DFT results

Formula	Symmetry	Theory	Volume [Å³/atom]	measured
monoclinic Pb4TeSe3	C2/m	MACE-MPA-0 (machine-learned potential)	31.5	-
cotunnite-type SrH2	Pnma	DFT-PBEsol	14.2	volume 14.93 Å³/atom (293 K, diffraction)
monoclinic Zr3HfSe7S	C2	GFN1-xTB (tight binding)	25.9	-
Sn7Si	P-43m	GFN1-xTB (tight binding)	32.5	-